Calculated properties

At the r2SCAN+D3 level, Cs2AgInCl6 double perovskite in Fm-3m, No. 225 shows a formation enthalpy of -1.74 eV/atom.

As measured, Cu2SnS3 (Cc) has a formation enthalpy of -0.456 eV per atom (from its formation enthalpy from sulphides). At the BLYP level, monoclinic Cu<sub>2</sub>SnS<sub>3</sub> shows a formation enthalpy of -0.36 eV/atom.

At the r2SCAN+D3 level, Bi<sub>4</sub>Ge<sub>3</sub>O<sub>12</sub> in I-43d, #220 shows a formation enthalpy of -1.63 eV/atom.

At the DFT (LDA) level, CuSe<sub>3</sub>Br in Pmna, #53 shows a formation enthalpy of -0.11 eV/atom.

According to revTPSS, SrMn<sub>2</sub>As<sub>2</sub> in P-3m1, #164 has a formation enthalpy of -0.60 eV/atom.

Experiment gives P4O10 (R3c) a formation enthalpy of -713.2 kcal/mol (hexagonal (H form), 298 K). At the rVV10 level, hexagonal P<sub>4</sub>O<sub>10</sub> shows a formation enthalpy of -1.93 eV/atom.

When BaC2 (I4/mmm) is measured, the formation enthalpy is -18 kcal/mol (298 K). According to HSE06+D3, tetragonal BaC<sub>2</sub> in I4/mmm, #139 has a formation enthalpy of 0.01 eV/atom.

In the lab, LaS (Fm-3m) shows a formation enthalpy of -456 kJ/mol (298 K). According to MACE-MPA-0 (a learned potential that was trained on PBE), at its own relaxed structure and not DFT's, rock salt LaS in Fm-3m, #225 has a formation enthalpy of -2.17 eV/atom.

At the r2SCAN+D4 level, 8H hexagonal perovskite LiBa<sub>4</sub>Ta<sub>3</sub>O<sub>12</sub> shows a formation enthalpy of -3.30 eV/atom.

Measurements on MgB4 (Pnma) find a formation enthalpy of -0.21769 eV/atom (powder, 298.15 K, equilibrium pressure). According to rev-vdW-DF2, MgB<sub>4</sub> in Pnma, #62 has a formation enthalpy of -0.14 eV/atom.

At the optB86b-vdW level, Ba<sub>2</sub>GdInSe<sub>5</sub> in Cmc2<sub>1</sub>, #36 shows a formation enthalpy of -1.70 eV/atom.

According to revTPSS, SrHI<sub>3</sub>O<sub>9</sub> in P2<sub>1</sub>/c, #14 has a formation enthalpy of -0.84 eV/atom.

At the rev-vdW-DF2 level, PbFeO(BO3) in Pnma shows a formation enthalpy of -1.77 eV/atom.

At the PET-OMATPES (a learned potential that was trained on r2SCAN), at its own relaxed structure and not DFT's level, Zr<sub>2</sub>Ag in I4/mmm, #139 shows a formation enthalpy of -0.12 eV/atom.

At the DFT (r2SCAN) level, KV2O4(IO3)3 in Ima2 shows a formation enthalpy of -1.29 eV/atom.

According to HSEsol, K<sub>3</sub>GdF<sub>6</sub> in P2<sub>1</sub>/c, #14 has a formation enthalpy of -3.42 eV/atom.